Calculated properties

Formula	Space group	Case	Method	Calculated direct gap Eg,dir [eV]	expt.
Y2HfSiO7	Cm	-	DFT-PBE	4.854	-
HgCu2SiS4	I-4	-	DFT-HSE06	1.848	-
SnPbCs2Br6	P4/mmm	-	DFT-PBE	1.101	-
lonsdaleite (C)	P63/mmc	-	GW (G0W0@LDA)	6.755	C (diamond, Fd-3m): smallest direct gap = 7.4 eV (298 K)
KO4I	F-43m	-	PBE0	4.515	-
CsCl-type RbBr	Pm-3m	-	HSE06@PBE	5.335	RbBr (Fm-3m): band gap = 7.2 eV
Sn2ZnCdO6	R3	-	DFT-PBEsol	1.320	-
MgGe2SiO5	P3m1	-	DFT-r2SCAN	0.576	-
PdSeO3	-	sheet, -1.5% biaxial strain in its plane	DFT-r2SCAN	1.624	-
AlGa2As3	Cm	uniaxially strained by -1.5% along [100], zero transverse strain	HSE06@PBE	1.207	-
Cs6OCl4	R-3c	(0001)-plane biaxial strain: +2%	DFT-PBE	1.982	-
C3Si2	R3m	(0001)-plane biaxial strain: +0.5%	DFT-PBE	1.798	-
α-magnesium dihydride	-	under 8 GPa pressure	vdW-DF-C09	4.894	-
Sc4Ga3N7	C2/m	-	DFT-PBEsol	0.962	-
alpha-SnS	Pnma	-	DFT-HSE06	1.538	smallest direct gap = 1.3 eV (alpha-SnS, orthorhombic Pnma, single crystal, 300 K, spectroscopic ellipsometry)
GaZnScO4	R3m	-	DFT-PBEsol	2.350	-
ordered Ge0.5Sn0.5O	P4mm	-	rev-vdW-DF2	1.994	-
Y3Sc2B3N8	Pm	-	DFT-HSE06	1.710	-
wurtzite cadmium(II) selenide	P63mc	-	DFT-HSE06	1.629	band gap = 1.75 eV (298 K)
rutile GeO2	P42/mnm	-	GW (G0W0@PBE)	4.050	band gap = 4.6 eV (rutile, single crystal, spectroscopic ellipsometry)
BiMn2CuSe4	Cm	-	DFT-PBEsol	0.719	-
ordered W0.5Mo0.5Te2	P-3m1	uniaxial strain ε = +1% along [0001]	LAK	1.039	-
RuSi	F-43m	-	DFT (LDA)	0.411	RuSi (P213): band gap = 0.26 eV (electrical transport)
AlBN2	P3m1	under 2 GPa pressure	DFT-PBEsol	5.055	-
MgSn3O4	Amm2	(001)-plane biaxial strain: -0.8%	DFT (LDA)	1.997	-
magnesium dibromide	P42/mnm	-	GW (G0W0@PBE)	5.330	MgBr2 (P-3m1): band gap = 8.2 eV
HgK4CS	R3m	-	DFT-HSE06	1.014	-
ZrHfS2Se2	-	2D sheet	DFT-PBEsol	0.654	-
CuCsO	Cmcm	-	DFT (LDA)	1.129	-
sodium metaphosphate	R-3c	-	B3LYP	3.758	-
chalcopyrite BeSiN2	I-42d	+1.6% uniaxial strain along [001]	HSE06@PBE	4.984	-
MoSeTe	P-6m2	(0001)-plane biaxial strain: +2.4%	rev-vdW-DF2	0.384	-